{"compound": "tetragonal plumbous oxide (PbO)", "space_group": "P4/nmm, no. 129", "method": "HSE06", "volume per atom [Å^3/atom]": 22.3, "measured": "volume 19.64 Å³/atom (2 K, diffraction)"}
{"compound": "trigonal AlMgLi4", "space_group": "P3m1, no. 156", "method": "r2SCAN+rVV10", "volume per atom [Å^3/atom]": 18.4}
{"compound": "triclinic BiAgP2S6", "space_group": "P-1, no. 2", "method": "r2SCAN+rVV10", "volume per atom [Å^3/atom]": 21.9, "measured": "volume 21.67 Å³/atom (293 K, diffraction)"}
{"compound": "MnSc16Ge15O56", "space_group": "R-3m", "method": "r²SCAN", "volume per atom [Å^3/atom]": 10.1}